DFT results

- S2Se4Sn3 in C2/m, No. 12: r2SCAN+D3(BJ) (remark: doubtful) harmonic average of the effective mass of holes over crystal directions 2.232 m₀
- Pd3Zn in P63/mmc, (0001) surface, 9.0 Å film: GGA-PBE work function 4.87 eV
- B1 zirconium(III) nitride, neutral O in an interstitial position, supercell size: 32 atoms: GGA-PBEsol DOS within ~0.4 eV of EF 0.330 states/eV per atom
- NaLiAsPN4 in I-4, (100) surface, 12.4 Å film: HSE06@PBE E_vac − E_VBM 5.32 eV
- GeSb2Se4 in R3m, No. 160: vdW-DF-cx theoretical widest gap in the density of states around EF 0.298 eV, theoretical HOMO-LUMO energy gap ΔEHL 0.298 eV
- cadmium selenochromite spinel: PBEsol+U volume 22.5 Å3/atom; vs measured: volume 22.12 Å³/atom (diffraction)
- Fe2GeS2Se in Pc: GGA-PBEsol CBM effective mass 1.09 m₀
- Hf in P6/mmm: GGA-PBEsol (remark: doubtful) length of lattice vector a 4.909 Å, average nearest-neighbour interatomic distance 2.910 Å
- Ba4O3S in Pm-3m, No. 221: DFT-LDA (remark: doubtful: it includes the strain energy of another functional's geometry) ΔEf -2.45 eV atom⁻¹
- mercury(II) sulfide in P63mc, No. 186: r2SCAN+D3(BJ) (remark: doubtful: it includes the strain energy of another functional's geometry) ΔEf -0.29 eV atom⁻¹; vs measured: HgS (α (cinnabar), P3121): formation enthalpy -58.2 kJ/mol (298 K)
- ferroelectric LiNbO3 in R3c, (11-20) surface, 7.7 Å film: GGA-PBEsol E_vac − E_CBM 4.53 eV; vs measured: LiNbO3 (R3c): electron affinity 1.5 eV
- NbSi12Ta2Ti2V in C2, No. 5: GGA-PBEsol theoretical energy band gap 0.00 eV
- InAlN2 in Pna21, (010) surface, 16.6 Å film: PBE+D3 E_vac − E_CBM 4.19 eV
- ordered Hf0.2Zr0.4Ti0.4N in R-3m, No. 166, substitutional C on the N site (next to 6 Ti), with 6.67% carbon: GGA-PBEsol length of lattice vector a 3.120 Å, unit-cell edge length c 38.32 Å, mean dopant–neighbour distance over the 6 closest atoms 2.132 Å, ΔV_atom/V_atom 0.439 %
- Au3In in I4/mmm, No. 139, (100) surface plane, t_film = 4.1 Å: PBE+D3(BJ) theoretical energy band gap 0.00 eV
- ordered Ga0.75Al0.25P in Amm2, No. 38: GGA-PBE length of lattice vector a 3.895 Å, cell length b 7.789 Å, unit-cell edge length c 11.01 Å
- Sn3S5Se in R3: PET-OMat-S+D3(BJ) (machine-learned potential) (remark: without LO-TO splitting) highest-frequency Γ mode without LO–TO splitting 326 cm-1
- ordered Cd0.6Zn0.4S0.6Se0.4 in R3m, No. 160: AM05 harmonic average of the effective mass of holes over crystal directions 0.354 m₀
- In6PAs5 in P3m1, neutral As vacancy (site 4 of 5), 36-atom cell: r2SCAN meta-GGA (remark: doubtful: the moment doesn't fit the electron count, so bands are partly filled on this k-mesh) theoretical HOMO-LUMO energy gap ΔEHL 0.000 eV
- IPZn2 in P3m1, No. 156, (11-20) surface plane, t_film = 8.1 Å: GGA-PBEsol E_surf 0.32 J m-2
- tetragonal γ-lithium aluminium oxide, (001) surface plane, t_film = 6.3 Å: LAK E_vac − E_CBM 2.31 eV
- CN3Zr4 in C2/m, No. 12: r2SCAN meta-GGA DOS within ~0.2 eV of EF 0.263 states/eV per atom
- 3C-SiC in F-43m, (110) surface, 10.8 Å film, hydrogen-capped: PBE+D3 (remark: doubtful: it includes the strain energy of another functional's geometry) γ (relative to bulk and molecular H2) 0.076 J m-2
- ordered Sc0.6In0.4N in C2/m, No. 12, (100) surface plane, t_film = 4.6 Å: r2SCAN meta-GGA theoretical energy band gap 0.00 eV
- Rb3AgCr2O8 in P-3m1: MACE-MPA-0 (machine-learned potential) volume 18.7 Å3/atom
- AgF4La in R-3m, No. 166, (11-20) surface plane, t_film = 8.3 Å: HSE06@PBE E_vac − E_CBM 2.36 eV
- ordered Hf0.5Zr0.5W2 in F-43m, No. 216, substitutional Ta on the W site, 1/16 substitution: GGA-PBE DOS within ~0.4 eV of EF 0.509 states/eV per atom
- hcp metallic silver, (0001) surface plane, t_film = 7.3 Å: PBE+SOC (remark: doubtful) DOS within ~0.2 eV of EF 0.302 states/eV per atom
- Cu5Mn in P2/m, No. 10: GGA-PBEsol DOS within ~0.2 eV of EF 0.461 states/eV per atom, DOS spin polarization near EF -36.61 %, largest single-site spin moment (m_max) 3.540 μ_B
- Al4AuCu in Cmme, No. 67, (110) surface plane, t_film = 8.8 Å: GGA-PBEsol E_surf 1.04 J m-2
- CoW in P-6m2, No. 187, (11-20) surface plane, t_film = 5.4 Å: EAM (force field) E_surf 2.48 J m-2
- HfZrNbN3 in Imm2: r2SCAN meta-GGA ΔEf -1.67 eV atom⁻¹